PBE+D3(BJ) predicts that Cl substituting for S (site 5 of 6) in Sb4S3Se3 (Pm) (1 in 12) has a substitution energy of 0.00 eV.
MACE-MPA-0 (machine-learned potential) gives V(I)^× in Cl1 I2 K3 (C2/m) (+2.4% biaxial strain in the (11-20) plane of the ordered structure, 24-atom supercell, referenced to the pure elements) (remark: doubtful) an energy of formation of 3.13 eV.
DFT (PBE) gives the (010) surface plane of Ge1 O4 Sn1 (Cmmm) (6.6 Å thick layer) an EA of 6.42 eV.
DFT (PBEsol) gives Co substituting for Ga in LiPdGaCl6 (P-31c) (1 in 4) an electronic density of states near the Fermi level (within about 0.4 eV) of 0.524 states/eV per atom.
DFT (PBE) gives PtNiSi2 (Pmc21) an electronic density of states near the Fermi level (within about 0.2 eV) of 0.232 states/eV per atom.
DFT (PBE) predicts that a freestanding sheet of S1 Se3 Sn2 (remark: doubtful: it includes the strain energy of another functional's geometry) has a heat of formation of -0.32 eV/atom.
DFT (PBEsol) gives Li(Ca) in Ca2 H4 Ni1 (Cmmm) (1 of 8 replaced) an a-axis lattice constant of 6.795 angstrom, a cell length b of 6.979 angstrom, a c lattice constant of 6.896 angstrom, an average nearest-neighbor distance at the 8-coordinate dopant site of 2.439 angstrom and a lattice volume change on a per-atom basis of -2.172 %.
PET-MAD-S 1.6 (machine-learned potential) gives the (11-20) surface plane of Bi1 In2 (P-6m2) (5.4 Å thick layer) a specific surface energy of 0.26 J/m².
DFT (PBEsol) predicts that the (100) surface of stishovite (SiO2) (P42/mnm) (8.5 Å film) has a calculated lowest direct band-gap energy E_dir of 4.539 eV. In experiments on bulk SiO2 (P42/mnm), the optical gap is 8.75 eV (single crystal, 290 K, optical absorption threshold).
WC predicts that Cu1 In3 Y4 (Im-3m) has an electronic density of states near the Fermi level (within about 0.4 eV) of 0.738 states/eV per atom.
LAK gives a neutral Te vacancy (site 5 of 6) in a sheet of Bi2InSbTe6 (20-atom cell) (remark: doubtful) an EA of 4.40 eV.
PBE+D3(BJ) gives O substituting for C in SiC (C2/m) (1 in 14) an a-axis lattice constant of 3.780 angstrom, a cell length b of 9.647 angstrom, a c lattice constant of 3.119 angstrom, a mean dopant–nearest-neighbour distance of 1.492 angstrom and a lattice volume change on a per-atom basis of -0.850 %.
PET-OMat-S (machine-learned potential) predicts that Bi6 Hf1 Sr1 (P4/mmm) has a V/N of 30.6 Å^3/atom.
PET-MAD-S 1.6 (machine-learned potential) predicts that Nb(Ti) in r-TiAl2 (1 of 8 replaced) has a substitution energy of 0.21 eV.
DFT (LDA) predicts that the (010) surface of Ga3P2As (Imm2) (11.7 Å film) has a VBM depth below vacuum of 5.32 eV.
DFT (r2SCAN) gives the (10-10) surface plane of In1 N3 Sc2 (P-3m1) (5.6 Å thick layer) (remark: doubtful: it includes the strain energy of another functional's geometry) a specific surface energy of 3.09 J/m².
DFT (r2SCAN) gives hafnium-site vanadium in Hf1 S4 Ti1 (Cmmm) (1 of 4 replaced) an a-axis lattice constant of 8.363 angstrom, a cell length b of 8.389 angstrom, a c lattice constant of 3.506 angstrom, an average nearest-neighbor distance at the 6-coordinate dopant site of 2.385 angstrom and a lattice volume change on a per-atom basis of -2.856 %.
HSE06@PBE predicts that wurtzite MgTe has a calculated largest spacing between adjacent energy levels near the Fermi level of 3.187 eV and a calculated HOMO-LUMO energy gap ΔE_HL of 3.187 eV. As measured, MgTe (P63mc) has a band gap of 3.49 eV (β, wurtzite, direct).
DFT (r2SCAN) gives Mn3 Sn1 (P6_3/mmc) (remark: doubtful) an electronic density of states near the Fermi level (within about 0.2 eV) of 0.934 states/eV per atom and a spin polarization ratio near the Fermi energy of -15.07 %.
PET-OMAD-S (machine-learned potential) gives Bi(Sn) in rock-salt SnSb (1 of 16 replaced) a substitution energy of 0.16 eV.
GFN1-xTB (tight binding) predicts that Si3GeSn2 (P3m1) has an isotropic shear modulus μ (Hill approximation) of 25.83 GPa, a Young's modulus (Voigt–Reuss–Hill average) of 68.53 GPa, a single-crystal elastic constant C11 of 101.0 GPa, a single-crystal elastic constant C12 of 48.14 GPa, a single-crystal elastic constant C13 of 44.30 GPa and a single-crystal elastic constant C33 of 117.7 GPa.
DFT (r2SCAN) gives Cr4 Mo3 N8 W1 (P-3m1) (remark: doubtful) a V/N of 9.0 Å^3/atom.
DFT (PBE) predicts that the (001) surface plane of bcc In (5.7 Å thick layer) has a specific surface energy of 0.41 J/m². Experiment gives In (I4/mmm) a mean surface energy of 0.63 J/m² (generally measured just below the melting point).
PET-OMat-S (machine-learned potential) predicts that S(As) (next to 2 Ge and 1 Si) in a sheet of As2 Ge3 P4 Si3 (1 of 6 replaced) has a substitution energy of -0.23 eV.